Computed values

At the r²SCAN level, Fe₂RhPt₄Cu (P4mm) shows a maximum local magnetic moment of 3.31 μ_B, a magnetization of 0.92 T, an abs(P(EF)) of 32 % and a FM stabilisation energy against the most favourable competing order of 12 meV per magnetic atom. According to r²SCAN, Mg₂Ge₂As₃P (C2) has a B0 of 62 GPa. According to r²SCAN, Sc₄Se₂S₃ (C2/m) has a total magnetic moment per atom of 0.00 μB/atom. At the the study of a defect in HSE06 (with r²SCAN+rVV10's lattice and size correction) level, a Se interstitial in HfSe₂S (P2₁/m) shows a depth of the defect donor level from the conduction band edge (HSE06 hybrid functional) of 0.90 eV. According to r²SCAN, CdGa4Bi4S (R3m) has a V/N of 30.7 Å^3/atom. According to r²SCAN, YB₂C₂ (P4/mbm) has a shear modulus of 131 GPa and a Young modulus of 318 GPa. In the lab, it shows a shear modulus of 87 GPa (polycrystal) and a Young's modulus of 207 GPa (polycrystal). According to HSE06, BaCa₇Sn₁₆O₄₀ (Cm) (spin-paired calculation) has a V/N of 14.2 Å^3/atom. According to r²SCAN, CaMnRuGe2 (I-4m2) has a formation energy from the elements of -0.53 eV per atom. At the the study of adsorption in HSE06 (starting from r²SCAN's structures) level, the (111) surface plane of rock-salt CaO shows a hybrid-DFT (HSE06) adsorption energy for *F of -1.146 eV. At the r²SCAN level, Y₅TeSe₄ (C2/m) shows a formation energy from the elements of -1.90 eV per atom. At the HSE06 with spin-orbit coupling where it matters, at 300 K level, HgGeN₂ (Pna2₁) shows an electron density-of-states effective mass (HSE06) of 0.14 m_0. At the r²SCAN level, P as a dilute alloying solute in Ti₈CN₂ (C2/m) shows an enthalpy of solution of P of -1.59 eV, a P dissolution enthalpy under solute-saturated conditions of 2.12 eV and a V(cell with one P solute) − V(pristine cell) of 13.9 Å³. According to r²SCAN, the (001) surface plane of Pd₅HgAs (P4/mmm) (remark: on the Pd side of (001), nearest to Pd) has a kinetic barrier to dissociation of surface-bound H₂S with the r2SCAN meta-GGA of 0.15 eV, a final-state energy for H₂S dissociation onto adjacent sites (r2SCAN) of -1.38 eV and a r2SCAN transition-state energy for H₂S dissociation of -0.531 eV. At the r²SCAN+U level, NaCaMnO₄ (Pnma) shows a V/N of 14.0 Å^3/atom. According to r²SCAN, NbNi₆Te₂ (I4mm) has a B0 of 131 GPa. According to HSE06, Pb₂WO₅ (C2/m) has a computed minimum direct energy gap of 4.29 eV. In the lab, Pb2WO5 (C2/c) shows a band gap of 3.4 eV (powder, UV/Vis reflectance edge).